formula	symmetry	system	method	result	observed
Al2SiO5	Cmcm, no. 63	constrained to the Al2TiO5 lattice	HSE06	computed minimum direct energy gap 6.407 eV	unstrained Al2SiO5 (Pnma): band gap 9.1 eV (single crystal, XPS valence edge plus core-level electron energy loss onset)
La3BiS3	C2/m	-	HISS	computed minimum direct energy gap 1.702 eV; directional harmonic mean hole mass ⟨1/mh*⟩⁻¹ 0.344 m_0	-
InBPSb	R3m, no. 160	-	B1WC	computed minimum direct energy gap 1.420 eV	-
Mg2SSe	P-4m2, no. 115	+1.2% axial strain in the [001] direction	TASK	computed minimum direct energy gap 5.000 eV	-
Pb2GeSe2Te	P3m1, no. 156	constrained to the Pb2SnSe2Te lattice	LDA	computed minimum direct energy gap 0.477 eV	-
Ag2KPS4	I-42m, no. 121	-	mBJ	computed minimum direct energy gap 2.571 eV	-
PbCs2Cl2At2	I4/mmm, no. 139	under 1.5 GPa	PBEsol	computed minimum direct energy gap 2.040 eV	-
MgNaAsO4	I-4, no. 82	under 5 GPa	HISS	computed minimum direct energy gap 7.507 eV	-
CaMg3H4N4	P2	-	r2SCANh	computed minimum direct energy gap 3.520 eV	-
silicon diselenide (SiSe2)	Ibam, no. 72	-	GW (G₀W₀@HSE06)	computed minimum direct energy gap 4.157 eV	-
SrBaTe2O8	R-3, no. 148	-	r2SCAN+D3(BJ)	computed minimum direct energy gap 3.243 eV	-
Pb2ZnO2I2	C2/m	on the lattice of Pb2CdO2I2	HSE06	computed minimum direct energy gap 3.277 eV	-
magnesium oxide (MgO)	P42/mnm, no. 136	-1.5% axial strain in the [110] direction	HSE06	computed minimum direct energy gap 5.049 eV	unstrained MgO (rock salt, Fm-3m): band gap 7.7 eV
CaRbCO3F	P-6m2, no. 187	-	vdW-DF3-opt2	computed minimum direct energy gap 4.155 eV	-
Al2GaP2Sb	I-4m2, no. 119	-	vdW-DF3-opt2	computed minimum direct energy gap 1.052 eV	-
CdSnGeZnO4	Pm, no. 6	under +3% shear between [010] and [001]	PBE0+SOC	computed minimum direct energy gap 2.817 eV; E_strained − E_unstrained 0.720 meV atom⁻¹; shearing stress (τ) 0.522 GPa	-